Calculated properties

When MgI2 (R-3m, rhombohedral) is calculated with PBE+D3(BJ), the mass density is 4.580 g cm⁻³, the mean nearest-neighbor separation is 2.911 angstrom, the lattice parameter a is 4.122 angstrom, the unit-cell parameter c is 20.56 angstrom and the average distance from the I site to its 3 nearest neighbors is 2.911 angstrom. Measurements on MgI2 (hexagonal, P-3m1) find a density of 4.43 g/cm³. When ordered Hf0.5Ti0.5S2 (P-4m2, tetragonal) is calculated with PBE, the mass density is 5.037 g cm⁻³, the mean nearest-neighbor separation is 2.480 angstrom, the lattice parameter a is 4.306 angstrom, the unit-cell parameter c is 6.304 angstrom and the average distance from the S site to its 2 nearest neighbors is 2.480 angstrom. When Sn3SSeTe (P3m1, trigonal) is calculated with PBEsol, the mass density is 6.137 g cm⁻³, the mean nearest-neighbor separation is 2.955 angstrom, the lattice parameter a is 4.240 angstrom, the unit-cell parameter c is 10.34 angstrom and the average distance from the Sn site to its 6 nearest neighbors is 2.996 angstrom. We ran r²SCAN on ordered Mg0.5Zn0.5S0.25Te0.75 (Pmm2, orthorhombic) and found that its mass density is 4.356 g cm⁻³, its mean nearest-neighbor separation is 2.549 angstrom, its lattice parameter a is 4.288 angstrom, its lattice constant b is 8.687 angstrom, its unit-cell parameter c is 6.080 angstrom and its average distance from the Zn site to its 4 nearest neighbors is 2.599 angstrom. When SnAg (R-3m, rhombohedral) is calculated with PBEsol, the mass density is 8.921 g cm⁻³, the mean nearest-neighbor separation is 2.923 angstrom, the lattice parameter a is 3.323 angstrom, the unit-cell parameter c is 13.23 angstrom and the average distance from the Sn site to its 12 nearest neighbors is 3.123 angstrom. When PbSiGe2 (P3m1) is calculated with PBEsol, the mass density is 6.077 g cm⁻³, the mean nearest-neighbor separation is 2.492 angstrom, the lattice parameter a is 4.163 angstrom, the unit-cell parameter c is 13.86 angstrom and the average distance from the Pb site to its 4 nearest neighbors is 2.653 angstrom. We ran LDA on wurtzite GaP (P63mc) and found that its mass density is 4.258 g cm⁻³, its mean nearest-neighbor separation is 2.334 angstrom, its lattice parameter a is 3.802 angstrom, its unit-cell parameter c is 6.272 angstrom and its average distance from the P site to its 4 nearest neighbors is 2.336 angstrom. Experiment gives GaP (F-43m) a density of 4.13 g/cm³ (theoretical density). Experiment gives GaP (P63mc) a = 3.842, c = 6.335 Å (nanostructure, synchrotron X-ray diffraction). When MoTi (Cmmm, orthorhombic) is calculated with r²SCAN, the mass density is 7.530 g cm⁻³, the mean nearest-neighbor separation is 2.664 angstrom, the lattice parameter a is 3.182 angstrom, the lattice constant b is 4.664 angstrom, the unit-cell parameter c is 4.274 angstrom and the shortest distance between molybdenum and a neighbouring atom is 2.664 angstrom. We ran PBEsol on CaSi2 (Pnma, orthorhombic) and found that its mass density is 2.473 g cm⁻³, its mean nearest-neighbor separation is 2.612 angstrom, its lattice parameter a is 8.129 angstrom, its lattice constant b is 6.061 angstrom, its unit-cell parameter c is 10.49 angstrom and its mean radius of the first coordination shell around the calcium site is 3.135 angstrom. Measurements on CaSi2 (C12, R-3m) find a density of 2.5 g/cm³. We ran r²SCAN on VSi (Pnma, orthorhombic) and found that its mass density is 5.054 g cm⁻³, its mean nearest-neighbor separation is 2.406 angstrom, its lattice parameter a is 6.006 angstrom, its lattice constant b is 3.647 angstrom, its unit-cell parameter c is 4.742 angstrom and its average distance from the V site to its 7 nearest neighbors is 2.499 angstrom. We ran PBE+D3(BJ) on ScLuO2Cl2 (P4mm, tetragonal) and found that its mass density is 5.586 g cm⁻³, its mean nearest-neighbor separation is 2.383 angstrom, its lattice parameter a is 3.639 angstrom, its unit-cell parameter c is 7.247 angstrom and its mean radius of the first coordination shell around the chlorine site is 3.204 angstrom. When MgO2 (Fm-3m, cubic) is calculated with PBE, the mass density is 3.063 g cm⁻³, the mean nearest-neighbor separation is 2.148 angstrom, the lattice parameter a is 4.961 angstrom and the shortest distance between magnesium and a neighbouring atom is 2.148 angstrom. Experimentally, MgO2 (Pa-3) has a density of 3.3 g/cm³. When TaLaBa2O6 (Fm-3m, cubic) is calculated with PBEsol, the mass density is 7.095 g cm⁻³, the mean nearest-neighbor separation is 2.238 angstrom, the lattice parameter a is 8.647 angstrom and the average distance from the La site to its 6 nearest neighbors is 2.334 angstrom. We ran r²SCAN on ordered YSc0.5In0.5N2 (I4/mmm, tetragonal) and found that its mass density is 6.067 g cm⁻³ and its mean nearest-neighbor separation is 2.329 angstrom. When WTa2CN2 (Pm, monoclinic) is calculated with PBE, the mass density is 14.16 g cm⁻³, the mean nearest-neighbor separation is 2.086 angstrom, the lattice parameter a is 5.184 angstrom, the lattice constant b is 2.898 angstrom, the unit-cell parameter c is 5.252 angstrom and the conventional-cell β is 119.5 deg. When Ga2In3ScP6 (Cm, monoclinic) is calculated with PBEsol, the mass density is 4.195 g cm⁻³, the mean nearest-neighbor separation is 2.433 angstrom, the lattice parameter a is 14.98 angstrom, the lattice constant b is 4.034 angstrom, the unit-cell parameter c is 9.775 angstrom and the conventional-cell β is 106.8 deg.